formula & space group & system & method & remark & result & experimental value \\
\hline
CsLiSeO₄ & F4̄3m & - & DFT (LDA) & doubtful: it includes the strain energy of another functional's geometry & enthalpy of formation -1.69 eV/atom & - \\
(0001) RhCu₂ surface & P3̄m1 & thickness t = 12.5 Å & BLYP & - & vacuum work function 4.68 eV & - \\
(112̄0) Co₂Pd₃Ni surface & P3m1 & thickness t = 7.9 Å & DFT-HSE06 & - & vacuum work function 4.50 eV & - \\
Mg2CuNiGe2 & Ibam & (010) surface, 6.2 Å film & DFT-r2SCAN & - & average nearest-neighbour interatomic distance 2.531 angstrom; distance between the top and bottom atomic planes of the slab 3.683 angstrom; separation of the closest pair of atoms 2.436 angstrom & - \\
(010) FeBi₂F₈ surface & C2/m & thickness t = 7.3 Å & SevenNet-l3i5 (machine-learned potential) & - & γ_surf 0.33 J m-2 & - \\
Rh₂NiAl₄ & R3̄m & - & DFT-HSE06 & - & calculated bandgap 0.00 eV & - \\
W₃MoCu₂Al₁₀ & P4/mmm & neutral tungsten-site vacancy (VW) (next to 8 Al and 4 Cu), cell size N_atoms = 32 & DFT-r2SCAN & - & avg. 1NN radial relaxation around the defect (+ outward, − inward) -0.039 angstrom; largest displacement of a host atom 0.134 angstrom & - \\
Ag5Cu3 & R3m & (11-20) surface, 4.2 Å film & PET-OMat-S (machine-learned potential) & - & γ_surf 1.03 J m-2 & - \\
r-BN & - & neutral interstitial hydrogen atom (Hᵢ), cell size N_atoms = 50 & DFT-HSE06 & - & calculated widest gap in the density of states around EF 4.053 eV; calculated highest occupied to lowest unoccupied eigenvalue gap 0.587 eV; total spin moment ms of the cell 1 Bohr magnetons; largest local magnetic moment (spin contribution) 0.081 Bohr magnetons & undoped BN (3-layer polytype, R3m): optical gap = 5.95 eV (8 K, micro-photoluminescence) \\
FeGe₂ & I4/mcm & platinum on the iron site (PtFe), on 1 of 8 sublattice sites & r2SCAN+rVV10 & - & density of states within about 0.4 eV of the Fermi energy 0.431 states/eV per atom; spin polarization near EF -16.45 %; total spin moment ms of the cell 10.72 Bohr magnetons; largest local magnetic moment (spin contribution) 2.235 Bohr magnetons & - \\
TaPd₅Al & P4/mmm & niobium on the tantalum site (NbTa), on 1 of 4 sublattice sites & DFT-PBEsol & - & density of states within about 0.4 eV of the Fermi energy 0.468 states/eV per atom & - \\
Hf₂Nb₃C₅ & C2/m & zirconium on the niobium site (ZrNb) (site 2 of 2), on 1 of 9 sublattice sites & DFT-PBEsol & - & density of states within about 0.4 eV of the Fermi energy 0.290 states/eV per atom & - \\
Cu₄Te₂S & P2₁/m & neutral interstitial nitrogen atom (Nᵢ), 28-atom cell, chemical potentials of the pure elements & AM05 & doubtful: it includes the strain energy of another functional's geometry & E_f 1.48 eV & - \\
MnNiN₂ & I4̄2d & copper on the nickel site (CuNi), on 1 of 8 sublattice sites & DFT (LDA) & doubtful: it includes the strain energy of another functional's geometry & substitution energy 0.72 eV & - \\
MgTiAuAg & F4̄3m & - & MACE-MPA-0 (machine-learned potential) & - & softest optical mode frequency at q = 0 (negative if unstable) 79.12 1/cm & - \\
(112̄0) Rb₂O surface & R3̄m & thickness t = 6.3 Å & DFT-PBEsol & doubtful: the cells may differ in a second way, such as a distortion that only some of them made, so their differences needn't come from the stated change & γ_surf 0.21 J m-2 & - \\
CuSbTe & Pnma & manganese on the copper site (MnCu), on 1 of 8 sublattice sites & r2SCAN+rVV10 & doubtful: it includes the strain energy of another functional's geometry & substitution energy 0.03 eV & - \\
Si₅C₇ & Pm & aluminum on the silicon site (AlSi) (site 5 of 5), on 1 of 20 sublattice sites & DFT-PBEsol & doubtful & substitution energy 1.17 eV & - \\
AlB2-type MgB2 & P6/mmm & Bi substituting for Mg, 1 in 8 & DFT-HSE06 & - & density of states within about 0.4 eV of the Fermi energy 0.172 states/eV per atom & - \\
Y₃GeTe₂ & P3̄m1 & neutral tellurium on the germanium site (TeGe), 24-atom cell, chemical potentials of the pure elements & DFT (LDA) & doubtful: it includes the strain energy of another functional's geometry & E_f -0.96 eV & - \\
Ti₃NTe & Cmcm & bismuth on the titanium site (BiTi) (site 2 of 2), on 1 of 18 sublattice sites & DFT-r2SCAN & - & substitution energy 3.82 eV & - \\
RuNi₃Si₈ & Fmmm & arsenic on the silicon site (AsSi), on 1 of 16 sublattice sites & optB88-vdW & - & density of states within about 0.4 eV of the Fermi energy 0.221 states/eV per atom & - \\
TaAs & P6₃/mmc & - & DFT-r2SCAN & - & unit-cell edge length a 3.379 angstrom; c-axis length 6.990 angstrom; density 12.29 g/cc; average nearest-neighbour interatomic distance 2.619 angstrom; separation of the closest pair of atoms 2.619 angstrom & - \\
BaSi2-type SrGe₂ & - & neutral interstitial argon atom (Arᵢ), cell size N_atoms = 24 & r2SCANh & doubtful & calculated widest gap in the density of states around EF 0.217 eV; calculated highest occupied to lowest unoccupied eigenvalue gap 0.217 eV & - \\
Y2Sc5N7 & Immm & Zr substituting for Y, 1 in 4 & DFT-HSE06 & - & calculated widest gap in the density of states around EF 0.824 eV; calculated highest occupied to lowest unoccupied eigenvalue gap 0.000 eV & - \\
(110) Hf₃MoRu₂ surface & P4/mmm & thickness t = 9.1 Å & DFT-r2SCAN & - & γ_surf 2.51 J m-2 & - \\
Ti₅Co₂ & P1̄ & tantalum on the titanium site (TaTi) (12-fold site), on 1 of 20 sublattice sites & r2SCAN+SOC & doubtful: it includes the strain energy of another functional's geometry & substitution energy 0.46 eV & - \\
TiRh₄Zn₂Al & P4/mmm & neutral titanium-site vacancy (VTi), 32-atom cell, chemical potentials of the pure elements & r2SCAN+rVV10+SOC & - & E_f 4.67 eV & - \\
In₂Ga₅GeP₂As₆ & Amm2 & distant dopant pair & PET-MAD-S 1.6 (machine-learned potential) & - & pair interaction energy E_int (negative values indicate attraction) 0.243 eV & - \\
Fe₂Pt₂Cu₅Ni & Pm & - & EAM (force field) & - & transverse sound velocity vt of the polycrystalline aggregate 1.881 km/s; ΘD (elastic) 274.8 K & - \\
Ti₃Fe₄Ga & P4/mmm & - & DFT-PBEsol & - & enthalpy of formation -0.43 eV/atom & - \\
La₂CuZn₄Al₃ & P4̄m2 & neutral copper on the aluminum site (CuAl) (5-fold site), 30-atom cell, chemical potentials of the pure elements & DFT (LDA) & doubtful: it includes the strain energy of another functional's geometry & E_f 0.78 eV & - \\